DFT results

* CdZnTe2 [P3m1], -2.4% biaxial strain in the (0001) plane, other dimensions held: PET-OMat-S (machine-learned potential) (remark: without LO-TO splitting) highest optical phonon frequency at Γ 174 1/cm
* ordered Ge0.75Si0.25 [P-4m2, tetragonal], uniaxial [100] strain of +1.5%, laterally clamped: PBE (remark: without LO-TO splitting) highest optical phonon frequency at Γ 378 1/cm
* Ni4TiGeO8 [F-43m]: PBEsol (remark: not the ground state; without LO-TO splitting) highest optical phonon frequency at Γ 712 1/cm
* ordered In0.25Ga0.75Se0.25S0.75 [P3m1, trigonal], +0.8% (0001) biaxial strain: PBE+D3(BJ) (remark: without LO-TO splitting) highest optical phonon frequency at Γ 332 1/cm
* cubic ZrBaO3: r2SCAN (remark: without LO-TO splitting) highest optical phonon frequency at Γ 495 1/cm [expt.: highest zone-centre phonon 520 cm⁻¹ (cubic perovskite, ceramic, IR spectroscopy)]
* TiSiO4 [Cmmm, orthorhombic]: LDA (remark: without LO-TO splitting) highest optical phonon frequency at Γ 868 1/cm
* alpha-PdTi, uniaxial [010] strain of +4.5%, laterally clamped: PET-MAD-S 1.6 (machine-learned potential) (remark: without LO-TO splitting) highest optical phonon frequency at Γ 221 1/cm
* HfTe2 [P-3m1, trigonal]: PBE+D3(BJ) (remark: without LO-TO splitting) highest optical phonon frequency at Γ 185 1/cm